First-principles data

compound; symmetry; system; theory; result; experimental value
Y2Te7; Cmcm; -; DFT (r2SCAN); "spectral width of the hyperbolic region 2.03 eV; chroma C* 23; color coordinate L* 78; red–green coordinate a* 6; b* 22; lowest plasma energy ħω_p over all polarisations 0.17 eV"; -
AlGaLiAsTe2; Cmc21; -; DD-r2SCANH with spin-orbit coupling; calculated VBM–CBM gap 1.83 eV; -
Sn2BaTeSe2; P-3m1; -; r2SCAN+rVV10; calculated VBM–CBM gap 0.94 eV; -
YGeSbTe4; Pnma; temperature: 900, bands: hse06, carriers: holes, doping: 19; perturbation theory (r2SCAN); optical dielectric constant (AMSET input) 17.0; -
perovskite TiYO3; Pnma; -; r2SCAN+U; formation energy -3.60 eV/atom; -
SnAs2S2; R-3m; -; Meep, on r2SCAN; "polarization extinction ratio (PER) of the wire grid at 193 nm 20.4 dB; WGP transmission T (λ = 193 nm) 34 %"; -
AlY2Te2Cl5; C2/m; -; DFT (r2SCAN); average volume per atom 33.3 Å³/atom; -
Bi3YO6; Ia-3; -; Meep, on r2SCAN with the gap of HSE06; "wire-grid polarization extinction ratio (PER) at 193 nm 33.1 dB; wire grid polariser transmission at 193 nm 24 %"; -
Ga2CaSi2As4; R-3m; carriers: electrons; HSE06 with spin-orbit coupling where it matters, at 300 K; HSE06 electron DOS mass 0.65 mₑ; -
Cu2MnTi2O8; C2/m; -; r2SCAN+U, with HSE06's ε∞; "top of the phonon spectrum at Γ with the LO–TO correction applied 751 cm^-1; static birefringence 2.46"; -
MgO2; Pnnm; -; hybrid DFT (HSE06); calculated minimum direct band gap 5.77 eV; MgO2 (Pa-3): optical gap = 4.41 eV (nanostructure, UV-Vis absorption)
YAl7N8; P3m1; -; DFT (r2SCAN); "hydrostatic piezoelectric strain constant 1.0 pC/N; lowest principal piezoelectric d coefficient (E ∥ polar axis) -2.7 pC/N; largest shear component of the piezoelectric tensor d_ij 8.6 pC/N; maximum thickness-shear electromechanical coupling coefficient k² 8.4 %; piezoelectric sensing figure of merit of a clamped film 11.6 GV/m"; -
Bi3In4Sb; Fm-3m; -; r2SCAN+rVV10; average volume per atom 34.4 Å³/atom; -
scheelite-type sodium periodate; -; -; r2SCAN+rVV10; total magnetic moment per atom 0.00 μ_B/atom; -
PtIr2V3; P4/mmm; -; DFT (r2SCAN); "transport spin polarization (negative if minority spins dominate) 0.00 %; lowest plasma frequency ω_p along any direction 4.33 eV; intraband plasma frequency maximised over crystal directions 5.43 eV; ρ_0λ 8.1 10⁻¹⁶ Ω m²; resistivity times electron mean free path along the axis where the product is smallest 6.8 10⁻¹⁶ Ω m²; worst-axis ρλ product 13.4 10⁻¹⁶ Ω m²"; -
CoBe5; F-43m; -; OFR2; total magnetic moment per atom 0.00 μ_B/atom; -
Ir2Si; Fm-3m; (210) surface; DFT (r2SCAN); workfunction 5.36 eV; -
HgAg3Pd4; Pmmm; (211) surface; DFT (r2SCAN); surface energy 1.14 J m-2; -
pyrite-type germanium dioxide; -; (201) surface; DFT (r2SCAN); surface energy 1.12 J m-2; -
Mg3Te2I2; Pmn21; -; r2SCAN+rVV10, for one domain at 0 K; absolute c-axis piezoelectric strain coefficient d_33 12.2 pC/N; -
Th4Pr3N7; R3; -; DFT (r2SCAN); "photon-energy span of the optically clear window above the lowest-lying plasmon mode 0.26 eV; spectral width of the hyperbolic region 0.00 eV; chroma C* 47; color coordinate L* 42; red–green coordinate a* 47; b* -5"; -
Mn3Sb2S6; Cmc21; -; hybrid DFT (HSE06); calculated minimum direct band gap 1.91 eV; -
cesium niobate; P21/c; -; DD-r2SCANH with spin-orbit coupling; difference between the lowest direct and fundamental band gaps (E_dir − E_g) in DD-r2SCANH 0.04 eV; -
Be12SiB6; Pmm2; -; DFT (r2SCAN); "ΔR between polarizations at 633 nm 10 points; CIELAB a* − b* 53"; -